DFT results

Q: What does DFT-r2SCAN give for ZrSb in Cmcm, orthorhombic?
A: The bulk modulus is 96 GPa.

Task: estimate the DFT-HSE06 result for SnTi12Zr4Ba15O48 in Cm, monoclinic (nonmagnetic calculation).
Answer: density 6.03 g/cm³

Q: What does DFT-r2SCAN give for Ca3Si2O6(OH)2·2H2O in Cc?
A: The bulk modulus is 76 GPa.

Task: estimate the HSEsol result for Li24FeNb7O32 in R3m.
Answer: density 4.04 g/cm³ and energy above competing phases 7 meV/atom

Task: estimate the DFT-r2SCAN result for Y15LuGe16O56 in R-3m, rhombohedral.
Answer: volume 11.1 Å³ per atom

Task: estimate the r²SCAN+rVV10 result for the Zn2HgMg2Se5(001) surface in I-4m2, tetragonal.
Answer: surface energy 0.34 J/m²

Task: estimate the r²SCAN+rVV10 result for VFe2Se3 in P2_1/m, monoclinic.
Answer: volume 20.2 Å³ per atom

Q: What does DFT-r2SCAN give for MgZrF6 in Fm-3m?
A: The energy of formation is -3.97 eV per atom.

Q: What does DFT-r2SCAN give for Sn8CoZn7Cu16S32 in I-4, tetragonal?
A: The net moment is 0.00 μB per atom.

Task: estimate the r²SCAN+DMFT at 600 K result for TiNi4GeO8 in F-43m, cubic (double counting: following, kelvin: 600).
Answer: magnetic ions' share of the states at the poorer edge of the gap by DMFT, taken as 0 if there is no gap or a wide band sets it 3 %

Task: estimate the the RPA on formation and cohesion (on r²SCAN's orbitals) result for FeB2 in Pnma.
Answer: formation energy by the RPA -0.18 eV per atom and cohesive energy by the RPA 5.31 eV per atom

Q: What does DFT (LDA) give for D022 Pd3Ta?
A: The energy of formation is -0.54 eV per atom.
In experiments on Pd3Ta (I4/mmm), the formation enthalpy is -144.4 kJ/mol (direct synthesis calorimetry at 1473 K).